Q: What does rSCAN give for the (010) face of monoclinic ZnCd3Se2Te2 (Cm, monoclinic) (slab thickness = 8.9 Å) (remark: doubtful: it includes the strain energy of another functional's geometry)?
A: The E_surf is 0.27 J/m2.

Q: What does LDA give for a neutral missing scandium atom (site 2 of 3) in monoclinic AlIn3Sc3N7 (Cm, monoclinic) (supercell size: 28 atoms) (remark: doubtful: the moment doesn't fit the electron count, so bands are partly filled on this k-mesh)?
A: The computed widest gap in the density of states around E_F is 1.762 eV and the computed energy of the lowest unoccupied state relative to the highest occupied state is 0.000 eV.

Task: estimate the GGA-PBEsol result for a 2D sheet of MoSeTe (remark: doubtful).
Answer: density of states within about 0.4 eV of the Fermi energy 0.284 states/eV per atom

Task: estimate the GGA-PBEsol result for Cl substituting for S (site 2 of 7) in Hf4S7O (P1) (14.3% Cl).
Answer: lattice parameter a 6.017 Å, cell parameter along the b axis 6.009 Å, lattice constant c 6.305 Å, average of the 3 shortest interatomic distances from the doping site 2.638 Å and volume change per atom 0.052 %

Task: estimate the r²SCAN result for a neutral missing strontium atom in tetragonal TiHfSr2O6 (I4/m, tetragonal) (vs. pure elements, 40 atoms/cell) (remark: doubtful).
Answer: formation energy 9.60 eV

Q: What does LDA give for a 2D sheet of tetragonal SnO (2L)?
A: The energy of cleavage is 0.49 J/m2.

Q: What does LDA give for Pb4Sn4S4Te3Se (I4/mmm) (remark: doubtful: the cell and its end members may not have kept one structure)?
A: The energy of mixing ΔE_mix (reference states: PbSnSSe and PbSnSTe, both in space group P4/mmm) is 0.673 meV/atom.

Task: estimate the r²SCAN result for a neutral missing aluminum atom in rhombohedral AlGaO3 (R32, rhombohedral) (supercell size: 40 atoms).
Answer: net magnetic moment of the simulation cell (spin only) 3 μB and max. atomic spin moment m_s 0.531 μB

Task: estimate the GGA-PBEsol result for a neutral Cu-on-Ni antisite in NiCuSi (F-43m) (24-atom cell, from the pure elements).
Answer: formation energy 0.67 eV

Q: What does GGA-PBEsol give for cubic Ag3Al (Pm-3m, cubic)?
A: The density ρ is 8.981 g cm⁻³, the average distance from each atom to its closest neighbor is 2.841 Å, the lattice parameter a is 4.017 Å, the mean interatomic distance between aluminum and its 12 nearest neighbouring atoms is 2.841 Å and the mean interatomic distance between silver and its 12 nearest neighbouring atoms is 2.841 Å.
In the lab, Ag3Al (Mn type (cP20), P4332) shows a density of 8.7 g/cm³.

Q: What does LDA give for a 2D sheet of rhombohedral graphite (C) (R-3m, rhombohedral) (2L) (remark: doubtful)?
A: The E_vac − E_F is 4.58 eV.
As measured, C (graphene, P63/mmc) has a work function of 4.34 eV (monolayer, film).

Task: estimate the GGA-PBE result for trigonal Ga3LiNa2S3Se3 (P31m, trigonal).
Answer: density ρ 4.104 g cm⁻³, average distance from each atom to its closest neighbor 2.611 Å, lattice parameter a 6.430 Å, lattice constant c 6.725 Å, mean interatomic distance between lithium and its 8 nearest neighbouring atoms 3.002 Å and mean interatomic distance between sodium and its 8 nearest neighbouring atoms 3.017 Å

Task: estimate the HSE03 result for a neutral S vacancy (site 3 of 5) in Hf2Sn2S7Te (Cm) (24-atom cell).
Answer: computed widest gap in the density of states around E_F 0.798 eV and computed energy of the lowest unoccupied state relative to the highest occupied state 0.798 eV

Task: estimate the HSE06@PBE result for the (001) face of pyrite-type CdS2 (Pa-3, cubic) (slab thickness = 6.3 Å).
Answer: conduction band minimum below the vacuum level 3.48 eV

Q: What does PBE+D3(BJ) give for a 2D sheet of monoclinic PtSnS4 (P2/m, monoclinic) (1-layer slab)?
A: The ionisation energy is 6.09 eV.

Q: What does SevenNet-l3i5 (machine-learned potential) give for a neutral missing iron atom (6-fold site) in cubic Fe3Mo3N (Fd-3m, cubic) (vs. pure elements, 28 atoms/cell) (remark: not the ground state)?
A: The formation energy is 2.07 eV.

Q: What does rSCAN give for a sheet of ZrSn2S6?
A: The ionisation energy is 7.04 eV.

Task: estimate the GGA-PBEsol result for trigonal Ni2CoSi6 (P-3m1, trigonal).
Answer: lattice parameter a 3.765 Å and lattice constant c 9.329 Å

Q: What does GGA-PBE give for a cobalt-for-nickel substitution in B2 AlNi (on 1 of 16 sublattice sites)?
A: The density of states within about 0.4 eV of the Fermi energy is 0.465 states/eV per atom.

Q: What does optB88-vdW give for the (10-10) face of hexagonal Pd6GeSi2 (P-62m, hexagonal) (slab thickness = 17.0 Å)?
A: The density of states within about 0.2 eV of the Fermi energy is 0.222 states/eV per atom.

Q: What does LDA give for monoclinic RuMoGe2 (P21, monoclinic)?
A: The density of states within about 0.2 eV of the Fermi energy is 0.649 states/eV per atom.

Task: estimate the PET-OMat-S (machine-learned potential) result for the (001) surface of CdSe (Fm-3m) (17.0 Å film).
Answer: E_surf 0.22 J/m2

Task: estimate the r²SCANh result for a neutral aluminum antisite on the scandium site (site 3 of 3) in rhombohedral AlInSc3N5 (R3m, rhombohedral) (supercell size: 30 atoms).
Answer: computed widest gap in the density of states around E_F 2.316 eV and computed energy of the lowest unoccupied state relative to the highest occupied state 2.316 eV

Task: estimate the GGA-PBEsol result for tetragonal Cu3Si (I4/mmm, tetragonal).
Answer: enthalpy of formation -0.10 eV atom⁻¹
As measured, Cu3Si (phase not stated) has a formation enthalpy of -13.6 kJ/mol.

Q: What does r²SCAN give for the (101) face of CuAl2-type NiZr2 (slab thickness = 4.0 Å)?
A: The density of states within about 0.2 eV of the Fermi energy is 1.125 states/eV per atom.

Task: estimate the r²SCAN result for monoclinic Al3Ga2InAs6 (Cm, monoclinic) (remark: doubtful: it includes the strain energy of another functional's geometry).
Answer: enthalpy of formation -0.53 eV atom⁻¹

Task: estimate the GGA-PBE result for triclinic GaAl7Ca2O14 (P1, triclinic).
Answer: mean interatomic distance between aluminum and its 4 nearest neighbouring atoms 1.782 Å

Q: What does r²SCAN give for a neutral Si-on-Rh antisite in ThRhSi3 (I4mm) (25-atom cell)?
A: The density of states within about 0.4 eV of the Fermi energy is 0.428 states/eV per atom.

Task: estimate the PET-OMAD-S (machine-learned potential) result for tetragonal Zn2GeO4 (I-42d, tetragonal).
Answer: volume 12.1 A^3/atom
In experiments on Zn2GeO4 (R-3), the volume is 13.41 Å³/atom (diffraction).

Task: estimate the PET-OMat-S (machine-learned potential) result for a neutral missing magnesium atom (next to 6 Br) in trigonal FeMg2ClBr5 (P3m1, trigonal) (vs. pure elements, 36 atoms/cell) (remark: doubtful: it includes the strain energy of another functional's geometry).
Answer: formation energy 5.62 eV

Task: estimate the GGA-PBEsol result for a (010)-oriented slab of SnGa3 (around 8 Å in thickness, indices relative to the ordered structure's axes, outermost Sn exchanged for Ge).
Answer: E_vac − E_F 4.47 eV

Task: estimate the r²SCAN result for SnSiO4 (P-421m).
Answer: enthalpy of formation -2.26 eV atom⁻¹